Simulation summary

When TaZr2NbO8 in P-4m2 (pressurized to 2.5 GPa) is calculated with PBEsol, the volume is 10.5 Å³ per atom.

We ran HSE06@PBE on Ga2Al2AsP3 in Fmm2 (under uniaxial strain of +2% in the [010] direction, other dimensions fixed) and found that its calculated smallest direct gap is 2.062 eV.

When c-BP is calculated with GFN1-xTB (tight binding), the shear modulus (Hill average) is 135.0 GPa, the Young's modulus (Hill average) is 317.3 GPa, the elastic constant C11 is 304.5 GPa, the elastic constant C12 is 92.03 GPa and the elastic constant C44 is 158.4 GPa. As measured, it has a shear modulus of 136 GPa, a Young's modulus of 324 GPa, a C11 of 315 GPa (cubic, single crystal, 298 K), a C12 of 100 GPa (293 K) and a C44 of 160 GPa (293 K).

We ran PBE on Zn2SeTe in R3m and found that its lattice constant a is 4.213 Å, its lattice constant c is 20.61 Å, its density is 5.304 g/cm³ and its mean distance to the nearest neighbour is 2.531 Å.

We ran PBEsol on CdZnSc4O8 in F-43m and found that its density is 4.682 g/cm³, its mean distance to the nearest neighbour is 2.073 Å, its lattice constant a is 8.832 Å and its mean distance from the Sc site to its 6 nearest neighbours is 2.105 Å.

When TaNbN2 in P-6m2 is calculated with PBEsol, the formation energy is -1.30 eV per atom.

We ran PBEsol+D3 on a 2D sheet of GeSnI4 and found that its electron affinity is 3.83 eV.

We ran WC on Ta2CrC2 in R-3m and found that its net magnetic moment is 0.27 μB per atom.

We ran MACE-MPA-0 (machine-learned potential) on Ba3HfTi2O9 in P4mm (remark: without LO-TO splitting) and found that its highest zone-center phonon frequency is 744 cm⁻¹.

We ran PBE on omeiite (OsAs2) and found that its formation energy is -0.22 eV per atom.

When TiO2 (anatase) is calculated with PBE (remark: without LO-TO splitting), the highest zone-center phonon frequency is 601 cm⁻¹. Measurements on TiO2 (I41/amd) find a highest zone-centre phonon of 639 cm⁻¹ (anatase, powder, Raman).

When GeSi3 in R3m ((0001) plane strained biaxially by +0.75%) is calculated with PBEsol, the lowest optical phonon at the zone centre (negative if imaginary) is 89.96 cm⁻¹.

When Cd2Zn3SeTe4 in R3m (under uniaxial strain of -2.4% in the [1-100] direction, other dimensions fixed) is calculated with LDA, the hole mass (harmonic mean over directions) is 0.212 m_e.

We ran r2SCAN on a sheet of ScTeCl (remark: doubtful) and found that its electron affinity is 3.64 eV.

When HgCd2S2Se in P3m1 is calculated with MS2, the volume is 26.6 Å³ per atom.

We ran PBE+D3(BJ) on NbMoS3Se in P3m1 and found that its volume is 18.6 Å³ per atom.

We ran PBE+D3 on SnGeO4 in Cmmm (remark: without LO-TO splitting) and found that its highest zone-center phonon frequency is 739 cm⁻¹.

When CsMgF3 in Pm-3m is calculated with PBEsol, the volume is 14.6 Å³ per atom.

We ran PBE on InSbPAs in Pmm2 (remark: doubtful) and found that its mean Fermi velocity is 9.174 10⁵ m/s.

We ran PBE on a sheet of WMoO6 (remark: doubtful) and found that its work function is 7.88 eV.

When InGa3Se3S in P3m1 is calculated with PBE+D3(BJ), the elastic constant C13 is 11.69 GPa, the elastic constant C33 is 35.35 GPa and the elastic constant C44 is 10.66 GPa.

When matlockite-type BaFCl (+1% uniaxial strain parallel to [110]) is calculated with AM05, the mean electron effective mass is 0.56 electron masses.

We ran HSE06@PBE on Mg4SnSiO8 in P2/m and found that its calculated smallest direct gap is 5.062 eV.

We ran r²SCAN+D3(BJ) on WMoTe4 in Cm (pressurized to 3 GPa) and found that its lattice constant a is 13.74 Å, its lattice constant b is 3.500 Å, its lattice constant c is 6.063 Å, its density is 9.096 g/cm³ and its mean distance to the nearest neighbour is 2.703 Å.